Crystal & Symmetry & System & Theory & Remark & Result & measured \\
\hline
ZrSnTe$_4$ & P$\bar{3}$m1 & Sb at the Sn position, sublattice concentration 1/4 & PBE+D3(BJ) & - & energy of substitution 0.36 eV & - \\
(11$\bar{2}$0)-oriented ordered Mg$_{0.5}$Cd$_{0.5}$Se surface & P3m1 & d$_{slab}$ = 8.6 Å & HSE06@PBE & - & calculated bandgap energy 2.85 eV & - \\
LiSbO2 & P4mm & sheet, 1 layer & rev-vdW-DF2 & doubtful & electron affinity 3.19 eV & - \\
(11$\bar{2}$0)-oriented ordered Mg$_{0.5}$Zn$_{0.5}$O surface & R$\bar{3}$m & d$_{slab}$ = 4.6 Å & DFT-LDA & - & ionisation energy 4.43 eV & - \\
(11$\bar{2}$0)-oriented ordered Zr$_{0.5}$Ti$_{0.5}$N surface & R$\bar{3}$m & d$_{slab}$ = 9.4 Å & DFT (PBE) & - & surface energy per unit area 2.47 J/m² & - \\
ordered Cd$_{0.5}$Zn$_{0.5}$S$_{0.5}$Se$_{0.5}$ & R3m & neutral Cd on the Zn site, cell size N$_{atoms}$ = 28 & DFT (PBEsol) & - & average displacement of first-nearest-neighbor atoms away from the defect site 0.153 Å; largest host-atom relaxation distance 0.154 Å & - \\
(010)-oriented disilver trioxide surface & Fdd2 & d$_{slab}$ = 12.8 Å & DFT (PBE) & - & ionisation energy 6.86 eV & - \\
ordered GeS$_{0.5}$Se$_{0.5}$ & Pmc2$_1$ & - & HSE06@PBE & doubtful: the k-points may have missed a band edge, or a crossing of bands & calculated bandgap energy 1.62 eV & GeS0.5Se0.5 (alloy, Pnma): band gap = 1.38 eV (polarised absorption and photoreflectance) \\